| crystal | space group | case | functional | remark | result | experiment |
|---|---|---|---|---|---|---|
| 4H-SiC | P63mc | vacancy of C, 4H polytype, charge +1, spin 1/2, on the quasi-cubic site of C, about Cs symmetry, nucleus: C with 4 Si at 1.85 to 1.90 Å, 1.85 Å from the atom with the most spin, mean of 2 alike | r2SCAN on HSE06 geometries | in a test radical the isotropic part was over 25% off the all-electron value | isotropic ¹³C hyperfine coupling constant 25.7 MHz; axial component b of the carbon-13 hyperfine tensor (A∥ = a + 2b) 3.24 MHz | - |
| NF3 over hydroxylated h-La2O3(0001) (hexagonal, 10.0 OH per nm²) | - | molecular adsorption, coverage 0.83 nm⁻² | r2SCAN+rVV10 | one of several forms of this termination; the surface is metastable, as it has a lower form; at best metastable, as a reacted form is lower in r2SCAN+rVV10 | energy cost of deforming the surface to its adsorbed geometry 0.01 eV; ΔE_def of the adsorbate 0.00 eV; adsorbate-surface interaction energy E_int at the adsorbed geometry -0.35 eV; adsorption energy contribution from nonlocal vdW correlation -0.21 eV; zero-point energy change upon adsorption (ΔZPE) 0.02 eV; highest adsorbate harmonic frequency 1033 cm⁻¹ | - |
| the aqueous oxidation of the Ge-H bond of GeH2(GeH3)-H (a cluster model of germanium) by HO2⁻ | - | 3 further explicit waters, etchant at 1 mol/L, one-step oxidation | ωB97M-V/C-PCM//B3LYP-D4 | this method missed its lab check; probably too high, as this functional overestimates saddles with a long O-O bond | Gibbs free energy of the transition state (Ge–O and H–O formation, Ge–H and O–O cleavage) relative to the separated reactants at 25 °C 152.5 kJ/mol | - |
| atomic H adsorbed on Rh(111) precovered with 9.9 CO per nm² | - | 1.01 nm² cell | rev-vdW-DF2 | - | sum of net atomic Bader charges over the adsorbate -0.13 e; change in surface work function after adsorption -0.12 eV; largest harmonic frequency of the adsorbed species 1149 cm⁻¹ | - |
| OH-terminated amorphous TiO2 (4.1 OH nm⁻²) | - | reaction O-H* + Hf(NMe2)4 → O-Hf(NMe2)3* + HNMe2 (Hf(NMe2)4 = tetrakis(dimethylamido)hafnium) at a full inhibitor layer of butanethiol (bound by BuSH + OH* → C4H9S* + H2O; 2.7 per nm²), less one molecule per cell,, 10 Pa gas pressure, 1.46 nm² cell | transition-state theory on rev-vdW-DF2//r2SCAN+rVV10 | not checked against measurements; from a constrained structure, not a true saddle; one patch of a glass that a learned potential made; the true top may be higher; with estimated vibrations | common logarithm of the net per-site reaction rate in s⁻¹ at 150 °C, competition from other reactions ignored 4.1; common logarithm of the net per-site reaction rate in s⁻¹ at 250 °C, competition from other reactions ignored 4.1; common logarithm of the net per-site reaction rate in s⁻¹ at 350 °C, competition from other reactions ignored 3.7 | - |
| the aqueous equilibrium [Cu(C3H4N2)(H2O)5]²⁺ + C3H4N2 ⇌ [Cu(C3H4N2)2(H2O)4]²⁺ + H2O | - | ligand, in any protonation state: pyrazole | LC-ωPBE-D3(BJ)/SMD//B3LYP-D4 with no outer waters | the same calculation in ωB97M-V/SMD missed its lab check; the method's mean absolute error on like measurements is 8.8 log units | lg K for complex formation at 25 °C 5.0 | - |
| alpha-quartz SiO2 | - | Al-Ge pair (Al_Si–Ge_Si), charge 0, spin 1/2, about C1 symmetry, nucleus: O with 1 Ge at 1.80 Å and 1 Al at 1.84 Å, with the most spin | HSE06 hybrid DFT | HSE06, which gave the structure, may spread the hole too far | ¹⁷O A-tensor eigenvalue of smallest magnitude 69.3 MHz; ¹⁷O HFC principal value A_ii (second largest in magnitude) 71.5 MHz; principal component of A(¹⁷O) with the largest absolute value -273 MHz; A_iso^core(¹⁷O) 96.8 MHz | - |
| In-site-doped InP (F-43m) with 3.1×10²⁰ Si atoms per cm³ (1.56% of that sublattice) | - | periodic doping, neutral charge state, lattice vectors held at pristine r2SCAN+rVV10 values, SOC off | TASK on r2SCAN geometries | not checked against measurements; the sampled k-points may miss some valleys | Fermi level referenced to the CBM in the charged, jellium-compensated undoped cell with as many conduction electrons 0.643 eV | - |
| pristine Ru(0001) | - | reaction Ru(tmm)(CO)3 → C7H5O3Ru* + H* (by C-H scission; Ru(tmm)(CO)3 = tricarbonyl(trimethylenemethane)ruthenium) at a full inhibitor layer of benzaldehyde (bound by benzaldehyde → C7H5O* + ½ H2; 2.5 per nm²), less one molecule per cell,, surface cell area 1.57 nm² | optB88-vdW//r2SCAN+rVV10 | not checked against measurements | TS energy relative to separated reactants -0.03 eV; ΔE‡ (from the adsorbed state) 0.83 eV; ΔE_TS = E_TS(with inhibitor) − E_TS(without inhibitor), best site on each surface 2.69 eV; ΔE_r for forming the adsorbed products from the non-interacting reactants -0.41 eV | - |
| isolated neutral He–Ge atom pair | - | lowest-energy state found, with respect to the isolated atoms | scalar-relativistic ωB97M-V | not checked against measurements | interaction energy at a separation of 2.2 Å 0.091 eV; interaction energy at a separation of 2.4 Å 0.027 eV | - |
| gas-phase reaction Ru(C2H5)Cp(CO)2 + Si(NH2)4 → Ru(NH2)Cp(CO)2 + Si(NH2)3(CH2CH3) | - | second reactant: a molecular model of an amino group; surface modeled: silicon nitride | PW6B95-D3(BJ)//ωB97X-D3(BJ) | not checked against measurements; another of the model's groups binds in the highest saddle, which may lie too low; part of the path wasn't followed, so the barrier may be higher | enthalpic barrier at 298 K from infinitely separated reactants along the singlet reaction path 207.9 kJ/mol | - |
| beta-ZrSi | - | cell edges c, a, b in order of increasing length | r2SCAN meta-GGA | - | lattice constant a 3.769 angstrom; lattice constant b 9.945 angstrom; unit-cell parameter c 3.760 angstrom | a = 3.764, b = 9.917, c = 3.748 Å (diffraction, on the paper's own axes) |
| loss of Br⁺ from gas-phase SiHF2Br⁺ leaving neutral SiHF2 | - | - | ωB97M-V//ωB97X-D3(BJ) | not checked against measurements | dissociation energy at 0 K 4.84 eV | - |
| the reaction SiH2Br2* → SiH2Br* + Br* on Mo(110) | - | - | r2SCAN+rVV10//rev-vdW-DF2 | not checked against measurements | reaction energy at infinite separation of the adsorbed species -1.19 eV | - |
| amorphous InGaZnO4 quenched at 270 K/ps | - | O atom (neighbours Ga at 1.86 Å (which has 4 O), Ga at 1.93 Å (3 O), Zn at 2.06 Å (5 O), In at 2.51 Å (5 O); 2.58 Å from the defect) at an O vacancy holding one H (charge +1; as H on metal; the missing O was bonded to 2 In, 1 Ga and 1 Zn; nearest metals Ga at 1.8 Å, Zn at 2.2 Å, In at 2.6 Å, In at 2.8 Å and Ga at 3.3 Å) | r2SCAN meta-GGA | not checked against measurements; a learned potential made the glass; without the cell's charged background, about 0.2 eV higher per unit of positive charge; with the core hole its sign may differ | O 1s binding energy shift in the initial-state approximation, relative to the O mean in the pristine film 0.42 eV; initial-state ΔBE(O 1s) vs. the same atom without the defect 0.99 eV | - |
| ordered Hf0.5Zr0.5O2 | Pc | Au on the Hf site (Au_Hf), ferroelectric orthorhombic phase with alternating (001) planes of Hf and Zr, q = -3 | r2SCAN meta-GGA | such values missed their lab check | O 1s binding energy shift relative to defect-free bulk in the initial-state approximation (single atom 2.9 Å from the defect centre) -1.06 eV; O 1s binding energy shift relative to defect-free bulk in the initial-state approximation (single atom 3.1 Å from the defect centre) -0.39 eV; O 1s binding energy shift relative to defect-free bulk in the initial-state approximation (single atom 3.6 Å from the defect centre) -0.31 eV | - |
| Re(0001) with 3.8 O/nm² on the terrace | - | etch step *ReO + *O → ReO2(g) (the Re is an adatom, and takes O from the terrace), 1.05 nm² supercell | r2SCAN+rVV10 | - | Re-O separation at the saddle point (bond formed in the reaction) 2.81 angstrom; Re-O distance at the transition state, a bond that the reaction breaks, shorter of two 2.02 angstrom; Re-O distance at the transition state, a bond that the reaction breaks, longer of two 2.05 angstrom; lower bound on the barrier's imaginary frequency along the reaction coordinate at the transition state 53 cm⁻¹ | - |
| amorphous Al2O3 with an amorphous ZrO2 overlayer | - | Al atom (bonded to 4 O at 1.71 to 1.85 Å; 2.7 Å from the defect's centre; 4.4 Å into the amorphous Al2O3 from the interface) at an O vacancy (charge +2; 5.2 Å into the amorphous Al2O3 from the interface) in a stack | HSE06 ΔSCF | atoms' shifts narrowly missed their lab check; one small model of the interface; includes a wider rearrangement of the stack; the frozen core made Al's shifts 12% off in test molecules | Al 2p binding energy shift relative to the average inside the defect-free amorphous Al2O3 1.27 eV | - |
| rhombohedral LaAlO3 | R-3c | Sn on Al's site, charge +1 | r2SCAN meta-GGA | such values missed their lab check, which had only other elements | La 3d ΔBE (initial state, defective minus perfect crystal, 8-atom average at 3.4 Å from the defect center) 0.16 eV; Al 2p binding energy shift relative to defect-free bulk in the initial-state approximation (single atom 3.8 Å from the defect centre) 0.09 eV; Al 2p binding energy shift relative to defect-free bulk in the initial-state approximation (single atom 5.4 Å from the defect centre) 0.09 eV | - |
| NiAl(110) at zero adsorbate coverage | - | etch step HF(g) → F (on 1 Al) + H (on 1 Al and 2 Ni) (HF breaking its H-F bond), 0.92 nm² supercell | rev-vdW-DF2//r2SCAN+rVV10 | not checked against measurements | pre-reaction adsorption energy, negative for a bound state -0.22 eV; product energy with respect to the separated reactants -1.35 eV | - |
| N vacancy near the SiO2/Si3N4 interface | - | a-Si3N4 side, 2.4 Å from interface 2, site with 3 Si nearest neighbors | HISS | one site in one model; the same calculation in HSE06 missed its lab check | (+1/0) charge transition level above the a-Si3N4 VBM 2.94 eV; (0/-1) charge transition level above the a-Si3N4 VBM 3.28 eV | - |
| gaseous BCl(NEt2) | - | name: chloro(diethylamido)boron | CCSD(T)//ωB97X-D3(BJ) | not checked against measurements | vertical IP 7.70 eV; IP_ad 6.15 eV; vertical electron affinity 0.18 eV; adiabatic electron affinity EA_ad 0.65 eV; vertical detachment energy of the anion 1.19 eV | - |
| AlN | - | Mo interstitial (Mo_i) | HSE06 hybrid DFT | a lower state may be missing; a further charge may be stable; this method missed its lab check | q_min (lowest stable charge state) 0.00 e | - |
| amorphous oxide with a metal composition of In:Ga:Zn = 2:1:1 | - | Ga atom (bonded to 4 O; 2.97 Å from the defect) at an O vacancy holding one H (charge +1; as H on metal; the missing O was bonded to 1 In, 1 Ga and 1 Zn; nearest metals Zn at 1.7 Å, In at 2.1 Å, Ga at 2.5 Å, Ga at 3.0 Å and Zn at 3.6 Å) | r2SCAN meta-GGA | such values missed their lab check; a learned potential made the glass; includes a lasting rearrangement of the glass | ⁷¹Ga quadrupolar coupling constant C_Q 30.1 MHz; quadrupole asymmetry parameter η 0.56 | - |